Simulation summary

DFT-LDA predicts that the (10-10) facet of GaY3N2 in P63/mmc has a WF of 2.88 eV.
DD-r²SCANH with spin-orbit coupling gives In2CuPS2 in I-4m2 a smallest vertical gap relative to the band gap Eg, both from DD-r2SCANH of 0.00 eV.
r²SCAN+rVV10 gives HgLi2SiSe4 in I-42m a cell volume per atom of 23.6 Å3/atom.
HSE06 hybrid DFT predicts that SnRu15C64O64 in C2/m has a calculated energy band gap of 0.67 eV.
DD-r²SCANH with spin-orbit coupling predicts that double perovskite NbAlCa2O6 has a smallest vertical gap relative to the band gap Eg, both from DD-r2SCANH of 0.07 eV.
r2SCAN meta-GGA predicts that the (010) facet of InMg2PN4 in Pmn21 has a surface energy of 1.48 J m-2.
r²SCAN+D4 gives RhGeTe4 in C2/m an isolated-layer ionization energy IE (work function if metallic) of 5.15 eV, a vacuum level offset ΔE_vac between the two sides of an isolated layer of 0.00 eV, a calculated band gap shift of the free-standing single layer relative to the bulk of 0.00 eV, a net magnetic moment per unit area of a freestanding monolayer of 0 μB per nm² and an energy per unit area required to peel a layer from the bulk of 27.7 meV/Å^2.
r2SCAN meta-GGA gives a neutral missing Cu atom in ThCu2K2S4 in C2/m (Cu-rich) a formation energy of 0.67 eV.
r²SCAN+D4 predicts that Mo7CS16 in Cm has a heat of formation of -0.67 eV per atom.
r²SCAN+rVV10 predicts that Ag2CeTl2Te4 in C2/m has a calculated energy band gap of 0.24 eV.
r²SCAN0 gives Sn8PdSr7F48 in Fm-3m a calculated energy band gap of 6.08 eV.
r2SCAN meta-GGA gives NiAs-type platinum monobismuthide a heat of formation of -0.28 eV per atom.
the study of doping limits (r²SCAN+rVV10, against HSE06's band edges) gives Mg2CaP2 in P-3m1 an n-type Fermi-level limit below EC of -0.341 eV and a Fermi-level limit for hole doping, measured upward from the top of the valence band of -0.23 eV.
r2SCAN meta-GGA gives Ti5HfN5 in Cm a bulk modulus B0 of 241 GPa.
r2SCAN meta-GGA gives the (101) facet of ScBiO4 in P2/c a VBM depth below vacuum of 6.02 eV.
r²SCAN+rVV10 predicts that the (10-10) facet of trigonal tellurium has a surface energy of 0.23 J m-2.
r2SCAN meta-GGA gives the (01-12) facet of calcium zirconium borate in R-3 a VBM depth below vacuum of 7.77 eV.
r2SCAN meta-GGA gives ZrCrCuS4 in Imma a largest site-resolved magnetic moment of 2.76 μ_B, a volume magnetization μ0M of 0.00 T and an E(lowest non-FM order) − E(FM) of -14 meV per magnetic atom.
DD-RSH-CAM with spin-orbit coupling gives Sr2SiS4 in P21 a calculated DD-RSH-CAM direct–fundamental gap difference Eg,dir − Eg of 0.18 eV.
r2SCAN meta-GGA gives a N interstitial defect in Ga2Mg4Lu in Cmmm an E_bind (single N interstitial) of 1.48 eV, an excess volume of the cell with one added N atom over the pristine cell of 3.1 Å3 and a net cell magnetic moment change ΔM for one added N atom of 0.00 μ_B.
r²SCAN+rVV10 predicts that AuY in Cmcm has a volumetric mass density of 10.12 g/cm³, an energy above the convex hull of competing phases of -88 meV atom⁻¹, a cohesion energy of 5.02 eV per atom and a density of states at the Fermi level of 0.71 per eV per atom.
r2SCAN meta-GGA gives La6Au2N in P21/c a bulk modulus B0 of 44 GPa.
r2SCAN meta-GGA gives Li2Fe2W3O12 in Pbcn a heat of formation of -2.14 eV per atom.
r2SCAN meta-GGA gives the (311) facet of GaNb3Si in Cmmm a WF of 4.25 eV.
BEEF-vdW, on RPBE's structures gives the (010) facet of Ti5Si4 in Pnma an adsorption energy ΔE_ads of CO calculated with the BEEF-vdW functional of -1.54 eV.
DFT (PBEsol) gives CuAl2-type iron digermanide (elements: metals) a minimum swap energy ΔE_swap over pairs of unlike atoms of 2.64 eV.
r2SCAN meta-GGA gives a neutral missing N atom in W2Sr2N5 in C2/m (N-rich) a formation energy of 2.04 eV.
r2SCAN meta-GGA predicts that lutetium molybdate in C2/c has a calculated energy band gap of 3.49 eV.
r2SCAN meta-GGA predicts that ZrFe2Si2 in I4/mmm (no spin) has a volumetric mass density of 6.34 g/cm³, a cohesion energy of 5.35 eV per atom and a density of states at the Fermi level of 0.516 per eV per atom.
In experiments on Al4CO4 (Cmc21), the volume is 12.46 Å³/atom (diffraction). r²SCAN+rVV10 gives aluminium tetraoxycarbide in Cmc21 a cell volume per atom of 12.3 Å3/atom.
r2SCAN meta-GGA predicts that RuBi6O12 in P-1 has a largest site-resolved magnetic moment of 1.06 μ_B, a volume magnetization μ0M of 0.00 T, a magnitude of the spin polarization at the Fermi level of 0.00 % and an E(lowest non-FM order) − E(FM) of -5 meV per magnetic atom.
r²SCAN+U gives Ta16SnNi7O48 in P-1 a cell volume per atom of 11.5 Å3/atom.